When the V_Si⁰ defect in Li₄Mg₂SiSn (space group Cmm2) (32-atom simulation cell, with respect to the elemental phases) is calculated with DFT-PBEsol, the defect formation energy is 1.8 eV.

We ran DFT-PBEsol on CuSe2 (space group Pnnm) and found that its lattice constant a is 4.985 Å, its lattice constant b is 6.100 Å and its lattice constant c is 3.721 Å. Experiment gives it a = 5.023, b = 6.196, c = 3.747 Å (diffraction, on the paper's own axes).